DFT results

formula	symmetry	case	experiment	theory	remark	result
rhombohedral Sn₄SSe₂Te	R3m	-	-	DFT (PBEsol)	-	heat of formation -0.41 eV/atom
monoclinic Cd₂HgZnTe₄	Cm	-	-	DFT (r2SCAN)	-	electron effective mass m* 0.06 m₀
cubic Au₂CuBi	Fm3̄m	-	-	PBEsol+D3	doubtful: it includes the strain energy of another functional's geometry	heat of formation 0.15 eV/atom
tetragonal Co₄Cu	I4/m	-	-	DFT (PBEsol)	-	magnetization M 1.29 μB per atom
rhombohedral Co₄NiVS₈	R3m	-	-	DFT (r2SCAN)	-	magnetization M 0.19 μB per atom
Nb4Pd4Si3Ge	Pm	-	-	OFR2	-	electronic DOS in a window of about ±0.4 eV centered on the Fermi energy 0.569 states/eV per atom
tetragonal CS₂	P4₂/mnm	-	-	HSE06+D3	-	minimum optical phonon frequency ω_min at the Γ point (imaginary modes negative) 36.38 cm-1
orthorhombic TaTiCo₆	Pmm2	+2% biaxial strain in the (001) plane, other dimensions held	-	DFT (r2SCAN)	doubtful	electronic DOS in a window of about ±0.2 eV centered on the Fermi energy 0.779 states/eV per atom; DOS spin polarization near E_F -51.41 %; highest spin magnetic moment among all atomic sites 1.674 Bohr magnetons; energy relative to the unstrained structure 13.11 meV atom⁻¹; mean in-plane stress σ_∥ (positive = tensile) 8.412 GPa
trigonal PdNi₈CuSn₂	P3m1	-	-	HISS	-	electronic DOS in a window of about ±0.4 eV centered on the Fermi energy 0.530 states/eV per atom
rhombohedral BaVF₆	R3̄m	-	-	DFT (LDA)	-	magnetization M 0.12 μB per atom
AlMo3	Fm-3m	-	-	hybrid DFT (HSE06)	-	electronic DOS in a window of about ±0.2 eV centered on the Fermi energy 0.606 states/eV per atom; mean magnitude of the group velocity on the Fermi surface 5.887 10⁵ m/s
Ti8Mn3Ag	P4/mmm	-	-	DFT (PBEsol)	-	bulk elastic modulus 144 GPa
monoclinic YGaN₂	C2/m	on the lattice of YInN2	-	DFT (r2SCAN)	-	electron effective mass m* 0.16 m₀
rhombohedral CaNi₃SiGe₃O₁₂	R3̄	-	-	DFT (r2SCAN)	-	highest spin magnetic moment among all atomic sites 1.665 Bohr magnetons
trigonal TlGaSTe	P3m1	+1% biaxial strain in the (0001) plane	-	r2SCAN+D4	-	electronic DOS in a window of about ±0.2 eV centered on the Fermi energy 0.076 states/eV per atom
Mn3Pt2PdNi6	Pmm2	-	-	SevenNet-l3i5 (machine-learned potential)	without LO-TO splitting	top zone-centre optical mode 256 cm-1
post-perovskite MgSiO₃	-	+1.2% uniaxial strain along [100]	-	DFT (PBEsol)	-	electron effective mass m* 0.38 m₀
tetragonal AgPtAu₆	I4/mmm	+2.25% biaxial strain in the (110) plane, other dimensions held	-	DFT (PBEsol)	-	mean in-plane stress σ_∥ (positive = tensile) 7.177 GPa
tetragonal SrCuH₄	I4/mcm	-	-	DFT (r2SCAN)	-	ρ 3.556 g/cm^3; average nearest-neighbour interatomic distance 1.749 Å; a-axis lattice constant 5.539 Å; unit-cell edge length c 9.448 Å; average distance from the H site to its first coordination shell 1.608 Å
tetragonal RhPdP	P4/nmm	-	-	SCAN+rVV10	-	electronic DOS in a window of about ±0.2 eV centered on the Fermi energy 0.158 states/eV per atom
monoclinic Mo₄Rh₈Co₃Ni	Cm	-	-	DFT (r2SCAN)	-	a-axis lattice constant 10.72 Å; b-axis length 8.567 Å; unit-cell edge length c 5.377 Å; ρ 11.20 g/cm^3; average nearest-neighbour interatomic distance 2.616 Å; lattice angle β of the conventional cell 120.0 °
tetragonal Zr₄NbC₄	I4/m	-	-	DFT (r2SCAN)	-	elastic constant C33 358.9 GPa; elastic constant C44 109.2 GPa; polycrystalline Poisson's ratio ν (Hill average) 0.235; isotropic aggregate V_P 7.433 km/s; polycrystalline transverse sound velocity 4.372 km/s; Debye temperature from elastic constants 597.1 K
orthorhombic BeZn₃Se₂Te₂	Pmm2	-	-	PET-MAD-S 1.6 (machine-learned potential)	-	minimum optical phonon frequency ω_min at the Γ point (imaginary modes negative) 54.21 cm-1
monoclinic Gd₂AgPtAl₈Ge₄	C2/m	-	-	DFT (r2SCAN)	-	electronic DOS in a window of about ±0.4 eV centered on the Fermi energy 0.196 states/eV per atom; DOS spin polarization near E_F 8.03 %; highest spin magnetic moment among all atomic sites 7.104 Bohr magnetons
monoclinic Rh₅Ge	C2/m	-	-	DFT (r2SCAN)	-	volume 13.8 Å3/atom
μ-Nb6Co7	R-3m	+2% uniaxial strain along [0001]	-	PET-OMat-S (machine-learned potential)	-	volume 13.9 Å3/atom
cubic PbO	Fm3̄m	-	PbO (phase not stated): bulk modulus 23.1 GPa	DFT (PBEsol)	-	bulk elastic modulus 100 GPa
rhombohedral HgGa₄As₄S	R3m	+2.4% biaxial strain in the (10-10) plane	-	DFT (PBEsol)	-	energy relative to the unstrained structure 10.53 meV atom⁻¹; mean in-plane stress σ_∥ (positive = tensile) 3.039 GPa
rhombohedral Ir₃PbB	R3̄m	-	-	MACE-MPA-0 (machine-learned potential)	-	volume 15.1 Å3/atom
tetragonal Zr₃Ga₂	P4/mbm	-	-	HSE03	-	calculated electronic band gap 0.00 eV
triclinic C₆H₁₈N₈O₆S₂	P1̄	-3.6% biaxial strain in the (001) plane	unstrained C6H18N8O6S2 (P-1): volume 9.19 Å³/atom (100 K, diffraction)	SevenNet-0+D3(BJ) (machine-learned potential)	-	volume 8.8 Å3/atom
orthorhombic Mg₃HfTi₂Ag₆	Cmmm	-	-	DFT (PBEsol)	-	magnetization M 0.14 μB per atom